With DFT-PBEsol, we obtain for WP2 [Cmc21] a lattice parameter a of 3.152 Å, a b of 11.14 Å, a lattice parameter c of 4.960 Å, a mass density of 9.372 g/cm3, an average nearest-neighbor distance of 2.268 Å and a shortest nearest-neighbor distance of 2.164 Å. In experiments on WP2 (Cmc21), a = 3.168, b = 11.165, c = 4.975 Å (295 K, X-ray diffraction, on the paper's own axes) and the density is 9.17 g/cm³ (MoP2 type).
Calculations on ordered Sn$_{0.25}$Si$_{0.25}$Ge$_{0.5}$ (110) [No. 122] (H-terminated 10.3 Å slab) with DFT-PBEsol yield a conduction band minimum below the vacuum level of 3.59 eV.
With DFT-PBEsol, we obtain for the B$_{C}$ defect (site 1 of 2) in ordered Si$_{2.5}$GeSn$_{0.5}$C [No. 160] (16.7% B-doped) an electronic density of states near the Fermi level (within about 0.4 eV) of 0.199 states/eV per atom.
Calculations on a thin film exposing the (110) face of SiS$_{2}$ (approx. thickness 10 Å, Te instead of the outermost S) with DFT-PBEsol yield a conduction band minimum below the vacuum level of 4.18 eV.
Calculations on a sheet of TiSSe [R3m] (2 layers) with PBE+D3(BJ) yield a cleavage energy E$_{cl}$ of 0.54 J/m2.
Calculations on alpha-cristobalite SiO$_{2}$ (100) [No. 92] (d$_{slab}$ = 7.6 Å) with PBE+D3(BJ) yield a calculated minimum direct band gap of 5.138 eV. As measured, bulk SiO2 (P42/mnm) has an optical gap of 8.75 eV (single crystal, 290 K, optical absorption threshold).
With DFT-PBEsol, we obtain for the neutral V$_{N}$ defect (site 2 of 3) in ordered Zr$_{0.25}$Ti$_{1.75}$N [No. 38] (relative to the pure elements, supercell of 24 atoms) (remark: doubtful: it includes the strain energy of another functional's geometry) an E$_{form}$ of 5.16 eV.
With revPBE+D3(BJ), we obtain for a (110) film of ZnTe (about 9 Å thick, with Se for the outermost Te) a conduction band minimum below the vacuum level of 3.95 eV.
Calculations on the (11-20) surface of Cs2PtCl3I3 [R3m] (8.0 Å film) with DFT-PBEsol yield a conduction band minimum below the vacuum level of 4.45 eV.
With revTPSS, we obtain for a neutral H interstitial in Mg5Zn2O7 [C2/m] (42-atom cell, from the pure elements) (remark: doubtful: it includes the strain energy of another functional's geometry) an E$_{form}$ of 3.06 eV.
With rev-vdW-DF2, we obtain for a neutral Mo-on-W antisite in WMo3N4 [P-6m2] (32-atom cell) an electronic density of states near the Fermi level (within about 0.4 eV) of 0.432 states/eV per atom.
Calculations on ordered In$_{0.5}$Ga$_{0.5}$N (010) [No. 8] (d$_{slab}$ = 8.4 Å) with SCAN yield a conduction band minimum below the vacuum level of 4.67 eV.
With DFT (r2SCAN), we obtain for HfZrTi$_{4}$N$_{6}$ (hafnium zirconium titanium nitride) [No. 2] a lattice parameter a of 3.080 Å, a b of 5.342 Å and a lattice parameter c of 8.114 Å.
With PBEsol+D3(BJ), we obtain for the (11-20) surface of In2AlNP2 [P3m1] (7.7 Å film) a calculated band gap E$_{g}$ of 0.97 eV.
Calculations on ordered InAs$_{0.75}$P$_{0.25}$ [No. 215] with DFT-PBE yield a lattice parameter a of 6.129 Å.
With DFT-PBE, we obtain for the neutral v$_{O}$ defect (site 5 of 6) in Ta$_{3}$VO$_{10}$ (tantalum vanadium oxide) [No. 38] (relative to the pure elements, supercell of 28 atoms) an E$_{form}$ of 4.54 eV.